## tetragonal Ga₂Mn₅Ge (I4̄m2, #119), ε_biax = +1% in the (001) plane
PBEsol results
remark: not the ground state
lattice constant a: 3.751 Å
lattice constant c: 13.89 Å
density: 8.274 g/cm³
mean distance to the nearest neighbour: 2.530 Å
shortest distance from Mn to its first shell of neighbours: 2.526 Å
longest distance from Mn to its first shell of neighbours: 2.653 Å

## C7H6N2 (P21), at 0.5 GPa
HSE06+D3 results
lattice constant a: 7.372 Å
lattice constant b: 5.655 Å
lattice constant c: 7.570 Å
density: 1.425 g/cm³
mean distance to the nearest neighbour: 1.129 Å
shortest distance from N to its first shell of neighbours: 1.026 Å

## infinite-layer CuSrO₂ (P4/mmm, #123)
r2SCAN results
lattice constant a: 3.916 Å
lattice constant c: 3.453 Å
density: 5.745 g/cm³
mean distance to the nearest neighbour: 2.121 Å
measured: a = 3.926, c = 3.432 Å (powder); CuSrO2 (Cmcm): density 5.32 g/cm³ (single crystal, X-ray density)

## monoclinic Li₃Cu₂Au₄ (C2/m, #12)
PBEsol results
lattice constant a: 11.57 Å
lattice constant b: 3.938 Å
lattice constant c: 5.985 Å
density: 12.01 g/cm³
mean distance to the nearest neighbour: 2.610 Å
β of the conventional cell: 108.4 °

## hexagonal In₃CoAu₃Pd₂ (P6̄2m, #189), 5 GPa
r2SCAN results
lattice constant a: 7.681 Å
lattice constant c: 2.958 Å
density: 13.26 g/cm³
mean distance to the nearest neighbour: 2.730 Å
mean distance from the Co site to its 11 nearest neighbours: 2.748 Å

## triclinic C₃H₂₀Cl₂N₂O₅Pt (P1̄, #2), 2 GPa
r2SCAN+D3(BJ) results
lattice constant a: 6.135 Å
lattice constant c: 12.70 Å
density: 2.687 g/cm³
mean distance to the nearest neighbour: 1.135 Å
shortest distance from Pt to its first shell of neighbours: 1.992 Å
longest distance from Pt to its first shell of neighbours: 2.579 Å
measured: C3H20Cl2N2O5Pt (P-1): a = 6.197, b = 8.163, c = 12.978 Å (single crystal, 150 K, single-crystal X-ray diffraction, on the paper's own axes)

## Ta3N5 (Cmcm), +1.5% uniaxial strain along [100]
r2SCAN results
lattice constant a: 3.938 Å
lattice constant b: 10.21 Å
lattice constant c: 10.27 Å
density: 9.858 g/cm³
mean distance to the nearest neighbour: 2.003 Å
shortest distance from N to its first shell of neighbours: 1.948 Å
measured: Ta3N5 (Cmcm): a = 3.886, b = 10.212, c = 10.262 Å (diffraction, on the paper's own axes); unstrained Ta3N5 (Cmcm): density 9.85 g/cm³

## CrMoRu6 (P-6m2)
r2SCAN results
lattice constant a: 5.415 Å
lattice constant c: 4.263 Å
density: 11.57 g/cm³
mean distance to the nearest neighbour: 2.634 Å
shortest distance from Mo to its first shell of neighbours: 2.649 Å
longest distance from Mo to its first shell of neighbours: 2.708 Å